First-principles data

formula	symmetry	functional	remark	volume [Å³/atom]	lab value
Mn2Fe3	C2/m, No. 12	MEAM (force field)	-	12	-
VPd5	Cmmm	MEAM (force field)	-	15	-
TiGa2F8	C2/m	PBEsol	-	13	-
FeAgO4	I41/a, No. 88	r2SCAN	-	12	-
BaPbSr2Hf2S8	Amm2, No. 38	PBEsol	-	25	-
Hf2TiS5Se	Cm, No. 8	SCAN+rVV10	-	22	-
HfTiS2	Imm2, No. 44	PBEsol	-	16	-
MnFe2Pd3Ni3	R32, No. 155	PBEsol	-	13	-
CaMg2Cu2	C2/m, No. 12	r2SCAN	-	21	-
BaHBr2	P2/m	optPBE-vdW	-	30	-
Sc2SbS	R3m, No. 160	r2SCAN+SOC	-	21	-
HgPF6Br	P1, No. 1	rVV10	-	16	-
CoCuInBi	Pmc21, No. 26	PBEsol	-	18	-
Nb2MnIn	P4/mmm, No. 123	PBEsol	-	17	-
Sb5Se8	F-43m, No. 216	PBEsol	-	31	-
Ca2LaInSe2S2	P2/m, No. 10	r2SCAN	-	27	-
InGa2AlP2N2	P2, No. 3	MACE-MPA-0 (machine-learned potential)	-	17	-
Ge2SSe	Pmc21, No. 26	LDA	-	20	-
Mg4ZnSTe3Se	P1, No. 1	HSE06	-	29	-
BaAlP2O8	P-3m1, No. 164	PBEsol	-	13	-
iron carbodiimide	P63/mmc, No. 194	PBEsol	not the ground state	10	volume 10.87 Å³/atom (293 K, diffraction)
Ca4Ag2ZnGa	R-3m, No. 166	PBEsol	-	24	-
In4Al4P6SbAs	Cm	PET-MAD-S 1.6 (machine-learned potential)	-	24	-
RbCuO2	P21/m, No. 11	HSE06	-	20	RbCuO2 (Cmcm): volume 19.50 Å³/atom (diffraction)